crystal  symmetry  system  method  remark  mean atomic volume [Å³/atom]  expt.
ordered Cd0.5Zn0.5SnO3  R3, rhombohedral  -  PBEsol  -  12.2  -
V6Co16GeSi6  Fm-3m  -  PBE  -  11.4  -
ScAuGe  P6_3mc, hexagonal  -  PBE  -  19.0  volume = 18.34 Å³/atom (diffraction)
rhombohedral V2O3  -  -0.75% isotropic strain within the (0001) plane  SevenNet-0 (machine-learned potential)  doubtful: it relaxed to a cell whose proportions differ from the given one's by over 8%  10.7  unstrained V2O3 (R-3c): volume = 9.88 Å³/atom (diffraction)
ZrSi5C3Ge3  P3m1, trigonal  -  PBE  -  16.7  -
ordered Ge0.375Si0.625  Cm, monoclinic  -  PBE  -  21.6  -
ordered Zr0.5Ti0.5O2  P-4m2, tetragonal  -  PBEsol  -  10.4  -
SnSi11  C2, monoclinic  -  r2SCAN  -  21.1  -
Mo3TlTe3  P6_3/m, hexagonal  +1.5% [11-20] uniaxial strain  PBEsol  -  25.1  unstrained Mo3TlTe3 (P63/m): volume = 25.20 Å³/atom (diffraction)
Co2Ni3CuAl6  Cm  -  PBE  -  12.1  -
YGe3  Cmcm, orthorhombic  -1% isotropic strain within the (001) plane  PBEsol  -  19.8  -
ZrWAlC  P-6m2, hexagonal  pressure: 8 GPa  PET-OMat-S (machine-learned potential)  -  14.4  -
Au5In  Pmm2, orthorhombic  -  PBEsol  -  17.8  -
Mg2HfGeO6  R3, rhombohedral  -  LDA  -  10.2  -
CoAgCu2  C2/m  +2% biaxial strain in the (001) plane  PBE  -  13.5  -
Ta5N6  P63/mcm  +3% biaxial strain in the (10-10) plane  MACE-MPA-0 (machine-learned potential)  -  11.6  unstrained Ta5N6 (P63/mcm): volume = 10.92 Å³/atom (diffraction)